rhombohedral NdCoO3 [R-3c], without spin polarization by r2SCAN+U -> atomic volume 10.7 A^3/atom [experiment: NdCoO3 (Pm-3m): volume = 10.72 Å³/atom (diffraction)]
Li3Co3Ga4 [P-3] by r²SCAN -> atomic volume 15.3 A^3/atom
layered perovskite Sr2RuO4 [I4/mmm] by r²SCAN -> atomic volume 13.7 A^3/atom [experiment: volume = 13.75 Å³/atom (diffraction)]
monoclinic PtGe3 [C2/m] by r²SCAN -> atomic volume 19.5 A^3/atom
monoclinic Zn3O2Se [P21], without spin polarization by r2SCAN+rVV10 -> atomic volume 15.3 A^3/atom
orthorhombic Ti2GeWN6 [Pna21] by r²SCAN -> atomic volume 10.9 A^3/atom
Hf2NbO6 [P21/c] by r²SCAN -> atomic volume 12.3 A^3/atom
monoclinic Cs3LiAg2Bi2 [C2/m] by r²SCAN -> atomic volume 39.8 A^3/atom
Co3TeO5 [P-1] by r2SCAN+U+rVV10 -> atomic volume 11.7 A^3/atom
triclinic In3O4 [P1] by r²SCAN -> atomic volume 13.9 A^3/atom
MgNiZrO5 [Cc], no spin by r2SCAN+U -> atomic volume 10.4 A^3/atom
triclinic SrCuC [P1] by r²SCAN -> atomic volume 17.8 A^3/atom